DFT results

cubic TaW7 (space group Im-3m)
functional: r²SCAN
ħω_p: 7.0 eV
r.m.s. band velocity at the Fermi level: 0.94 ×10⁶ m/s
ħω_ln: 19 meV
λ-weighted rms phonon frequency √⟨ω²⟩: 20 meV
product λ⟨ω²⟩ of electron-phonon coupling strength and mean-square phonon energy: 83 meV²
median phonon energy weighted by α²F(ω)/ω: 20 meV

Mg8ZnN6 (space group P63/mcm), holes
functional: HSE06+SOC
Seebeck coefficient at 600 K and a carrier concentration of 1e+18 cm⁻³: 752 uV/K
Seebeck coefficient at 600 K and a carrier concentration of 1e+19 cm⁻³: 553 uV/K
Seebeck coefficient at 600 K and a carrier concentration of 1e+20 cm⁻³: 355 uV/K
Seebeck coefficient at 600 K and a carrier concentration of 1e+21 cm⁻³: 157 uV/K

orthorhombic ordered Mg0.5Cd0.5Te (space group Pmn21), electrons as charge carriers
functional: r2SCAN+SOC
peak τ-scaled power factor σS²/τ at 600 K under the constraint abs(S) ≥ 100 μV K⁻¹: 4.3 ×10¹⁰ W/(m K² s)

Zn2InAsO6 (space group C2/c), electrons
functional: r2SCAN+SOC
Seebeck coefficient at room temperature and a carrier concentration of 1e+18 cm⁻³: -310 uV/K
Seebeck coefficient at room temperature and a carrier concentration of 1e+19 cm⁻³: -134 uV/K
Seebeck coefficient at room temperature and a carrier concentration of 1e+20 cm⁻³: -36 uV/K

trigonal ordered Ge0.75Si0.25O2 (space group P3221), at a temperature of 300 K
functional: r²SCAN
Λ_median of heat-carrying phonons: 49 nm
median speed of heat-carrying phonons: 2.8 km/s
median relaxation time τ of the heat carriers: 17 ps

tetragonal ordered Mg0.25Zn0.75Se (space group I-42m)
functional: r²SCAN
specific isochoric heat capacity cv at T = 298 K: 0.350 J/g·K

La3ONSe2 (space group C2/m), holes
functional: HSE06+SOC
Seebeck coefficient at 600 K and a carrier concentration of 1e+18 cm⁻³: 717 uV/K
Seebeck coefficient at 600 K and a carrier concentration of 1e+19 cm⁻³: 519 uV/K
Seebeck coefficient at 600 K and a carrier concentration of 1e+20 cm⁻³: 322 uV/K
Seebeck coefficient at 600 K and a carrier concentration of 1e+21 cm⁻³: 139 uV/K

pyrochlore Y2Ti2O7 (space group Fd-3m), Y 3d photoelectron line, reference: yttrium, in space group 194
functional: r²SCAN
binding energy EB (E_VBM = 0): 155.36 eV
chemical shift of the core level: -0.44 eV
initial-state CLS: -2.63 eV
final-state screening contribution to the chemical shift: 2.20 eV

Cu2HgI4 (space group P-42m)
functional: r2SCAN+rVV10 and r2SCAN
maximum longitudinal piezoelectric modulus e: 0.34 C/m²
maximum longitudinal piezoelectric strain coefficient: 13.1 pC/N
maximum shear piezoelectric coefficient d: 25.3 pC/N
magnitude of the hydrostatic piezoelectric coefficient dh: 0.0 pC/N
effective g33 along the optimum direction: 143 mV m/N
largest squared electromechanical coupling coefficient for thickness vibration: 2.9 %

Ag3Sb (space group Pmmn)
functional: r²SCAN
axial strain εa (%) at a volume strain of 1%: 0.24
per cent change in b-axis length for a unit-cell volume change of 1 per cent: 0.32
percentage lattice strain Δc/c at 1% volume dilatation: 0.44

tetragonal ZnGaAlSe4 (space group I-4), holes in the valence band
functional: r2SCAN+SOC
Seebeck coefficient at 900 K and a carrier concentration of 1e+18 cm⁻³: 751 uV/K
Seebeck coefficient at 900 K and a carrier concentration of 1e+19 cm⁻³: 553 uV/K
Seebeck coefficient at 900 K and a carrier concentration of 1e+20 cm⁻³: 357 uV/K
Seebeck coefficient at 900 K and a carrier concentration of 1e+21 cm⁻³: 176 uV/K

szomolnokite (FeSO4·H2O) (space group C2/c)
functional: r2SCAN+U
remark: without LO-TO splitting
highest phonon wavenumber at q = 0 (without LO–TO splitting): 3430 cm^-1
experimental value: highest zone-centre phonon = 3368 cm⁻¹ (powder, 295 K, Raman)